First-principles data

According to r2SCAN meta-GGA, Hf3N (R-3c) has a theoretical VBM–CBM gap of 0.00 eV.
According to HSE06 with spin-orbit coupling, AuBi (P63/mmc) has a theoretical VBM–CBM gap of 0.00 eV.
According to DD-r2SCANH with spin-orbit coupling, LiMoS2 (#2) has a theoretical VBM–CBM gap of 1.56 eV.
At the HSE06 hybrid DFT level, Ag2HgSiS4 (#121) shows a theoretical VBM–CBM gap of 1.53 eV.
According to G0W0 with spin-orbit coupling, ordered Cd0.25Zn0.75Te (#215) has a theoretical VBM–CBM gap of 2.00 eV.
According to r2SCAN+rVV10, ordered InAs0.25P0.75 (#38) has a theoretical VBM–CBM gap of 0.77 eV.
At the r2SCAN+rVV10 level, wurtz-stannite AgCd2GaS4 shows a theoretical VBM–CBM gap of 1.56 eV. In experiments on AgCd2GaS4 (Pmn21), the band gap is 2.15 eV (300 K).
At the HSE06 hybrid DFT level, rock-salt magnesium selenide (#225) shows a theoretical VBM–CBM gap of 2.67 eV. In experiments on MgSe (zinc blende, F-43m), the band gap is 4.05 eV (300 K).